Task: estimate the DFT (LDA) result for Al3P2As (P3m1, #156) (under biaxial strain of +2.4% in the (0001) plane).
Answer: theoretical bandgap energy 1.22 eV

Task: estimate the AM05 result for SnZnO2 (C2/m).
Answer: theoretical bandgap energy 0.44 eV

Task: estimate the DFT-PBE result for AlTa8TiC6 (P-6m2, #187) (under uniaxial strain of -3% in the [11-20] direction, other dimensions fixed).
Answer: theoretical bandgap energy 0.00 eV

Task: estimate the PBE+D3(BJ) result for SnZrHfS6 (P3m1, #156) (under biaxial strain of -2% in the (0001) plane).
Answer: theoretical bandgap energy 0.70 eV

Task: estimate the DFT-PBE result for NbTa3O10 (Pm, #6).
Answer: theoretical bandgap energy 1.68 eV

Q: What does DFT-HSE06 give for GaScO3 (R-3, #148)?
A: The theoretical bandgap energy is 6.38 eV.

In the lab, BiAgCs2Br6 (Fm-3m) shows a band gap of 1.95 eV (double perovskite, diffuse reflectance).
Task: estimate the HSE06@PBE result for BiAgCs2Br6 (Fm-3m, #225).
Answer: theoretical bandgap energy 2.05 eV

Q: What does LDA (VWN) give for Zr2WMoN4 (Cm) (+1% biaxial strain in the (001) plane)?
A: The theoretical bandgap energy is 0.00 eV.